Computed values

| crystal | space group | case | observed | functional | remark | result |
|---|---|---|---|---|---|---|
| In3AlGa2N6 | Cm | - | - | PET-MAD-S 1.6+D3(BJ) (machine-learned potential) | - | mean atomic volume 13.1 Å3/atom |
| alpha-cristobalite O2Si | P4_12_12 | (001) face, 8.8 Å film | O2Si (amorphous): electron affinity = 0.9 eV (298 K) | PW91 | - | EA 3.84 eV |
| CoFe2Ni | P4/mmm | (110) face, 8.2 Å film | - | revPBE | - | work function φ 4.40 eV |
| HfO4Zr | P2_1 | (001) face, 5.3 Å film | - | DFT-PBEsol | doubtful: it includes the strain energy of another functional's geometry | surface energy σ 2.62 J m⁻² |
| Ge2LaScSi2 | P2 | - | - | PET-OMAD-S (machine-learned potential) | - | ΔE_f -0.49 eV per atom |
| I6Pb2Sn | P-3m1 | Se on the I site (site 1 of 3), 1 in 24 | - | HSEsol | - | total magnetization of the cell 1 Bohr magnetons; maximum atom-resolved spin moment 0.286 Bohr magnetons |
| R-phase BiFeO3 | - | - | - | DFT-PBE | not the ground state | average nearest-neighbor distance ⟨d_NN⟩ 2.053 angstrom |
| As2Ga3P | Imm2 | (010) face, 17.8 Å film | - | DFT (LDA) | - | surface energy σ 0.82 J m⁻² |
| Ge2SSe | - | neutral vacant S site in a sheet, 32-atom cell | - | DFT-PBEsol | - | EA 3.84 eV |
| AlGaNP | R3m | (11-20) face, 3.5 Å film | - | DFT-PBE | - | calculated E_g^dir 0.925 eV |
| CoHf2Mn | P4/mmm | (110) face, 4.4 Å film | - | DFT-PBE | doubtful | DOS within ~0.2 eV of E_F 1.730 states/eV per atom |
| MgO2Zn | Pmn2_1 | (100) face, 8.2 Å film | - | PW91 | doubtful: it includes the strain energy of another functional's geometry | surface energy σ 1.31 J m⁻² |
| SiC | I-4m2 | under -1.2% of biaxial strain in the (001) plane | unstrained SiC (6H, P63mc): band gap = 3.0 eV (UV-Vis-NIR transmission) | DFT (LDA) | - | calculated widest DOS gap near the Fermi level E_F 1.207 eV; calculated occupied-unoccupied gap 1.207 eV |
| NbO2 | - | two-dimensional structure | - | optB88-vdW | doubtful | DOS within ~0.4 eV of E_F 0.593 states/eV per atom |
| PtS2Se2Zr | Pm | two-dimensional structure, 1 layer | - | DFT (LDA) | doubtful: it includes the strain energy of another functional's geometry | ΔE_f -0.86 eV per atom |
| Br4CdPb | P2/m | neutral vacant Pb site, 24-atom cell, from the pure elements | - | MACE-MPA-0 (machine-learned potential) | doubtful: it includes the strain energy of another functional's geometry | defect formation energy 3.14 eV |
| rock-salt NTi | - | - | - | LDA (VWN) | - | DOS within ~0.2 eV of E_F 0.393 states/eV per atom; Fermi velocity averaged over the Fermi surface 7.451 10⁵ m/s |
| wurtzite InN | P6_3mc | Si on the N site, under -1.5% of biaxial strain in the (0001) plane, 1 in 18 | - | DFT-PBEsol | - | ΔE_sub 3.44 eV |
| BiLi2NbO6 | R-3 | W on the Nb site, 1 in 4 | - | DFT-PBE | - | cell length a 5.267 angstrom; lattice parameter c 14.59 angstrom; mean dopant-site bond length (CN = 6) 1.933 angstrom; atomic volume change ΔΩ/Ω_0 0.724 % |
| B19 PtTi | - | (100) face, 11.6 Å film | - | WC | - | DOS within ~0.2 eV of E_F 1.158 states/eV per atom |
| MoN2W | P3m1 | O on the N site (site 4 of 4), 6.25% O | - | DFT-r2SCAN | - | DOS within ~0.4 eV of E_F 0.395 states/eV per atom |
| Ag2CuSn | Pm | (010) face, 11.5 Å film | - | DFT-PBEsol | - | work function φ 4.55 eV |
| HfN3NbZr | I4mm | neutral Nb on the Hf site, 30-atom cell | - | DFT-r2SCAN | - | DOS within ~0.4 eV of E_F 0.310 states/eV per atom |
| MoSSe | Pm | two-dimensional structure, 2 layers | - | HSE06@PBE | doubtful | E_vac − E_VBM 5.41 eV |